DFT-HSE06 run on Rh2O3(II)-type alumina, substitutional selenium impurity at the oxygen site (site 1 of 2), 1 in 24 finished: calculated widest gap near the Fermi level = 5.172 eV, calculated gap between filled and empty levels = 5.172 eV [experimental value: undoped Al2O3 (R-3c): band gap = 9.0 eV]
DFT-HSE06 run on Ga2 S2 Te1 (space group #109), substitutional tin impurity at the sulfur site, 1 in 16 finished: calculated widest gap near the Fermi level = 1.803 eV, calculated gap between filled and empty levels = 1.803 eV
evGW0@r²SCAN run on Cs2PdCl4 (space group P4/mmm), Rb substituting for Cs, 25% Rb finished: calculated widest gap near the Fermi level = 5.121 eV, calculated gap between filled and empty levels = 5.121 eV
DFT-HSE06 run on zinc sulfide (ZnS) (space group #156), substitutional tin impurity at the sulfur site (site 8 of 8), 1 in 24 (remark: doubtful: the moment doesn't fit the electron count, so bands are partly filled on this k-mesh) finished: calculated widest gap near the Fermi level = 0.946 eV, calculated gap between filled and empty levels = 0.000 eV, net spin moment of the cell = 1 μB, largest spin moment on one atom = 0.306 μB [experimental value: undoped ZnS (phase not stated): band gap = 3.68 eV (300 K)]